{"formula": "CsCl-type OsTi", "xc": "PBEsol+SOC", "density of states within about 0.2 eV of the Fermi level [states/eV per atom]": 0.212}
{"formula": "TaTiCN", "sg": "P4/mmm, #123", "case": "with the lattice vectors of TiHfCN", "xc": "r²SCAN", "density of states within about 0.2 eV of the Fermi level [states/eV per atom]": 0.363, "mean Fermi velocity [10⁵ m/s]": 7.753, "Drude plasma energy (mean over directions) [eV]": 7.381, "Drude plasma energy (in the basal plane) [eV]": 7.477, "Drude plasma energy (along c) [eV]": 7.184, "resistivity times mean free path, ρλ (mean over directions) [10⁻¹⁶ Ω m²]": 7.342}
{"formula": "HfPt2Sn", "sg": "Fm-3m", "xc": "r²SCAN", "density of states within about 0.2 eV of the Fermi level [states/eV per atom]": 0.474, "mean Fermi velocity [10⁵ m/s]": 6.900}
{"formula": "HfNi2Si2", "sg": "I4/mmm", "xc": "LDA", "density of states within about 0.2 eV of the Fermi level [states/eV per atom]": 0.506}
{"formula": "Pt-Li compound Pt7Li", "sg": "Fm-3m, #225", "case": "with the lattice vectors of Pt7Cu", "xc": "GGA-PBE", "density of states within about 0.2 eV of the Fermi level [states/eV per atom]": 1.155}
{"formula": "WC-type molybdenum monocarbide", "xc": "r²SCAN", "density of states within about 0.2 eV of the Fermi level [states/eV per atom]": 0.196, "mean Fermi velocity [10⁵ m/s]": 5.789, "Drude plasma energy (mean over directions) [eV]": 4.166, "Drude plasma energy (in the basal plane) [eV]": 4.340, "Drude plasma energy (along c) [eV]": 3.794, "resistivity times mean free path, ρλ (mean over directions) [10⁻¹⁶ Ω m²]": 17.27}
{"formula": "Ag-Cu-In compound AgCuIn2", "sg": "Pmm2, #25", "xc": "GGA-PBEsol", "density of states within about 0.2 eV of the Fermi level [states/eV per atom]": 0.297, "mean Fermi velocity [10⁵ m/s]": 9.657, "shear modulus (Hill average) [GPa]": 15.44, "Young's modulus (Hill average) [GPa]": 43.42, "Drude plasma energy (mean over directions) [eV]": 7.248, "resistivity times mean free path, ρλ (mean over directions) [10⁻¹⁶ Ω m²]": 10.91}
{"formula": "Ag-Cu-Al compound AgCuAl2", "sg": "P2/m, #10", "xc": "r²SCAN", "density of states within about 0.2 eV of the Fermi level [states/eV per atom]": 0.298, "mean Fermi velocity [10⁵ m/s]": 9.061}
{"formula": "β-Sn", "sg": "I41/amd", "case": "+1.6% biaxial strain in the (001) plane", "xc": "GGA-PBE", "density of states within about 0.2 eV of the Fermi level [states/eV per atom]": 0.477, "mean Fermi velocity [10⁵ m/s]": 12.96}
{"formula": "La-Zn compound LaZn", "sg": "Pm-3m, #221", "case": "with the lattice vectors of YZn", "xc": "GGA-PBEsol", "density of states within about 0.2 eV of the Fermi level [states/eV per atom]": 0.875, "mean Fermi velocity [10⁵ m/s]": 5.327}
{"formula": "metallic silver", "sg": "Im-3m, #229", "xc": "GGA-PBE", "remark": "doubtful", "density of states within about 0.2 eV of the Fermi level [states/eV per atom]": 0.284}
{"formula": "B2 ZnAu", "sg": "Pm-3m, #221", "case": "ε_biax = +1.6% in the (001) plane, all other strains zero", "xc": "GGA-PBEsol", "density of states within about 0.2 eV of the Fermi level [states/eV per atom]": 0.235, "mean Fermi velocity [10⁵ m/s]": 14.78, "Drude plasma energy (mean over directions) [eV]": 9.394, "Drude plasma energy (in the basal plane) [eV]": 9.392, "Drude plasma energy (along c) [eV]": 9.397, "resistivity times mean free path, ρλ (mean over directions) [10⁻¹⁶ Ω m²]": 8.263}
{"formula": "Ir-Cu-In compound IrCuIn2", "sg": "P4/mmm, #123", "xc": "optB88-vdW", "density of states within about 0.2 eV of the Fermi level [states/eV per atom]": 0.533, "mean Fermi velocity [10⁵ m/s]": 4.432}
{"formula": "AuAg2Sn", "sg": "P-3m1", "xc": "GGA-PBEsol", "density of states within about 0.2 eV of the Fermi level [states/eV per atom]": 0.300, "mean Fermi velocity [10⁵ m/s]": 11.22, "shear modulus (Hill average) [GPa]": 22.51, "Young's modulus (Hill average) [GPa]": 62.82, "elastic constant C11 [GPa]": 120.2, "elastic constant C12 [GPa]": 85.16}
{"formula": "D022 TaAl3", "sg": "I4/mmm", "case": "at 3 GPa", "xc": "GGA-PBE", "density of states within about 0.2 eV of the Fermi level [states/eV per atom]": 0.157, "mean Fermi velocity [10⁵ m/s]": 3.514}
{"formula": "γ-titanium monoaluminide", "sg": "P4/mmm, #123", "xc": "r²SCAN", "density of states within about 0.2 eV of the Fermi level [states/eV per atom]": 0.795, "mean Fermi velocity [10⁵ m/s]": 4.096, "shear modulus (Hill average) [GPa]": 78.73, "Young's modulus (Hill average) [GPa]": 194.1, "elastic constant C11 [GPa]": 213.3, "elastic constant C12 [GPa]": 63.69, "observed": "TiAl (γ, P4/mmm): shear modulus = 70.1 GPa, Young's modulus = 175 GPa"}
{"formula": "ordered Ta0.5Nb0.5Mo", "sg": "P2/m, #10", "xc": "optB88-vdW", "density of states within about 0.2 eV of the Fermi level [states/eV per atom]": 0.668, "mean Fermi velocity [10⁵ m/s]": 6.054}
{"formula": "alpha-ditantalum carbide", "case": "at 3 GPa", "xc": "GGA-PBEsol", "density of states within about 0.2 eV of the Fermi level [states/eV per atom]": 0.230, "mean Fermi velocity [10⁵ m/s]": 4.419, "Drude plasma energy (mean over directions) [eV]": 3.625, "Drude plasma energy (in the basal plane) [eV]": 3.500, "resistivity times mean free path, ρλ (mean over directions) [10⁻¹⁶ Ω m²]": 22.45, "resistivity times mean free path, ρλ (in the basal plane) [10⁻¹⁶ Ω m²]": 24.04}
{"formula": "iridium(IV) oxide", "sg": "P4_2/mnm, #136", "xc": "LDA", "density of states within about 0.2 eV of the Fermi level [states/eV per atom]": 0.491}
{"formula": "TiAu2Al", "sg": "Fm-3m", "case": "on the lattice of ScAu2Al", "xc": "LDA", "density of states within about 0.2 eV of the Fermi level [states/eV per atom]": 0.608}
{"formula": "Zr-Ag compound Zr2Ag", "sg": "I4/mmm, #139", "xc": "r²SCAN", "density of states within about 0.2 eV of the Fermi level [states/eV per atom]": 0.529, "mean Fermi velocity [10⁵ m/s]": 4.374, "Drude plasma energy (mean over directions) [eV]": 3.840, "Drude plasma energy (in the basal plane) [eV]": 3.720, "Drude plasma energy (along c) [eV]": 4.070, "resistivity times mean free path, ρλ (mean over directions) [10⁻¹⁶ Ω m²]": 17.13}
{"formula": "W-Nb compound WNb", "sg": "Pm-3m, #221", "xc": "GGA-PBEsol", "density of states within about 0.2 eV of the Fermi level [states/eV per atom]": 0.578, "shear modulus (Hill average) [GPa]": 88.35, "Young's modulus (Hill average) [GPa]": 237.3, "elastic constant C11 [GPa]": 406.2, "elastic constant C12 [GPa]": 174.9, "elastic constant C44 [GPa]": 73.71}
{"formula": "nickeline (NiAs)", "sg": "P63/mmc", "case": "-2% biaxial strain in the (0001) plane", "xc": "LDA", "density of states within about 0.2 eV of the Fermi level [states/eV per atom]": 0.492, "energy relative to the unstrained cell [meV/atom]": 9.021, "mean in-plane stress, positive in tension [GPa]": -5.434}
{"formula": "body-centered cubic elemental potassium", "xc": "r²SCAN", "density of states within about 0.2 eV of the Fermi level [states/eV per atom]": 0.703, "mean Fermi velocity [10⁵ m/s]": 8.983, "Drude plasma energy (mean over directions) [eV]": 4.242, "resistivity times mean free path, ρλ (mean over directions) [10⁻¹⁶ Ω m²]": 22.93, "observed": "plasma energy = 3.84 eV (300 K, extrapolated from infrared, Drude fit from infrared)"}
{"formula": "ZrTi2HfN4", "sg": "P4mm", "case": "on the lattice of ZrTi2NbN4", "xc": "r²SCAN", "density of states within about 0.2 eV of the Fermi level [states/eV per atom]": 0.370}
{"formula": "triniobium aluminide", "sg": "Immm, #71", "xc": "LAK", "density of states within about 0.2 eV of the Fermi level [states/eV per atom]": 0.869, "mean Fermi velocity [10⁵ m/s]": 3.552}
{"formula": "cubic zirconium(IV) carbide", "case": "[110]–[001] shear strain: +2.25%", "xc": "GGA-PBEsol", "density of states within about 0.2 eV of the Fermi level [states/eV per atom]": 0.154, "mean Fermi velocity [10⁵ m/s]": 5.416, "Drude plasma energy (mean over directions) [eV]": 3.193, "resistivity times mean free path, ρλ (mean over directions) [10⁻¹⁶ Ω m²]": 31.34, "energy relative to the unstrained cell [meV/atom]": 3.191, "shear stress [GPa]": 3.529}
{"formula": "Ti-Ag-Ir compound TiAgIr2", "sg": "P4/mmm, #123", "case": "with the lattice vectors of TiAgAl2", "xc": "revPBE", "density of states within about 0.2 eV of the Fermi level [states/eV per atom]": 0.862, "mean Fermi velocity [10⁵ m/s]": 2.863}
{"formula": "Ta-Ru-Al compound TaRuAl2", "sg": "I-4m2, #119", "xc": "GGA-PBEsol", "density of states within about 0.2 eV of the Fermi level [states/eV per atom]": 0.451, "mean Fermi velocity [10⁵ m/s]": 4.369, "shear modulus (Hill average) [GPa]": 64.24, "Young's modulus (Hill average) [GPa]": 173.1, "elastic constant C11 [GPa]": 247.4, "elastic constant C12 [GPa]": 158.8}
{"formula": "B1 indium monophosphide", "xc": "GGA-PBEsol", "density of states within about 0.2 eV of the Fermi level [states/eV per atom]": 0.525, "shear modulus (Hill average) [GPa]": 38.86, "Young's modulus (Hill average) [GPa]": 101.2, "elastic constant C11 [GPa]": 171.3, "elastic constant C12 [GPa]": 42.21, "elastic constant C44 [GPa]": 27.31, "observed": "InP (F-43m): shear modulus = 34.3 GPa (isotropic average of measured elastic constants); InP (zincblende, F-43m): Young's modulus = 92 GPa (single crystal, 300 K, any direction within (111) plane, derived from measured elastic constants, ultrasound velocity)"}
{"formula": "Mo-Pt compound MoPt", "sg": "Pmma, #51", "xc": "GGA-PBEsol", "density of states within about 0.2 eV of the Fermi level [states/eV per atom]": 0.710, "mean Fermi velocity [10⁵ m/s]": 3.777, "Drude plasma energy (mean over directions) [eV]": 5.101, "resistivity times mean free path, ρλ (mean over directions) [10⁻¹⁶ Ω m²]": 9.104}
{"formula": "Nb2ZrCN2", "sg": "I4/mmm, #139", "xc": "WC", "density of states within about 0.2 eV of the Fermi level [states/eV per atom]": 0.392}